Pb2Sn2MgSe5 (R3m), on the lattice of Pb2Sn2MgS5 | r2SCAN | calculated E_gap 0.00 eV
Be2Zn2STe3 (Pmm2), at 2 GPa | B1WC | calculated E_gap 2.35 eV
RbScTe2 (R-3m) | HSE06 | calculated E_gap 1.64 eV
MgHgPb2As4 (I-4), ε_biax = +0.5% in the (001) plane | PBEsol | calculated E_gap 0.00 eV
PbHg2SeTe2 (I4/mmm) | SCAN | calculated E_gap 0.00 eV
high quartz (SiO2) | evGW0@r2SCAN | calculated E_gap 9.28 eV [experiment: SiO2 (phase not stated): band gap 8.6 eV (bulk)]
LiNbRuGe (F-43m), constrained to the LiNbRuSi lattice | HSE06 | calculated E_gap 0.97 eV
SrCa2Cu9 (R-3m), ε_biax = -1% in the (0001) plane | PBEsol | calculated E_gap 0.00 eV
In5GaP3Sb3 (P3m1), +2.4% axial strain along [0001] at fixed cross-section | SG4 | calculated E_gap 0.00 eV
Y3Lu3Zn2N2 (R-3m) | HSE06 | calculated E_gap 0.00 eV
Ga7AsSb6 (I-4m2) | HISS+SOC | calculated E_gap 0.78 eV
FeMnO3 (P21/m), at 4 GPa | r2SCAN (remark: doubtful: the gap is so narrow that the bands may be crossed or inverted) | calculated E_gap 0.13 eV
MgSnF6 (R-3) | LDA | calculated E_gap 4.99 eV
Bi4S3Te3 (R3m) | HSE06 | calculated E_gap 0.72 eV [experiment: Bi2Te1.5S1.5 (alloy, R-3m): band gap 0.2 eV (ARPES at 10-80 K)]
Cr3Te4 (R-3), constrained to the Mo3Te4 lattice | HISS | calculated E_gap 0.00 eV
YB6 (Pm-3m) | HSE06 | calculated E_gap 0.00 eV
MgSbS2I (C2/m) | DD-r2SCANH | calculated E_gap 2.18 eV
C20H10I8O4 (P-1) | DD-PBE0 | calculated E_gap 3.57 eV
Li2CdTe2 (P2_1/m), at 0.5 GPa | evGW@r2SCAN | calculated E_gap 1.91 eV
ZrTiPd2Cu2Al2 (P-4m2), uniaxial strain ∥ [001]: +0.75% | HSE06 | calculated E_gap 0.00 eV
TiMn2Se6 (P-3m1) | r2SCAN+rVV10 | calculated E_gap 0.00 eV
TaNb2WC4 (R-3m), R-3m ordering, 40% unlike pairs | PBEsol | calculated E_gap 0.00 eV
LuIn3 (Pm-3m), constrained to the NpIn3 lattice | HSE06 | calculated E_gap 0.00 eV [experiment: unstrained LuIn3 (AuCu3 type, Pm-3m): band gap 0 eV (a metal, no gap)]
Sn2SiGe2 (R3m) | HSE06 (remark: doubtful) | calculated E_gap 0.32 eV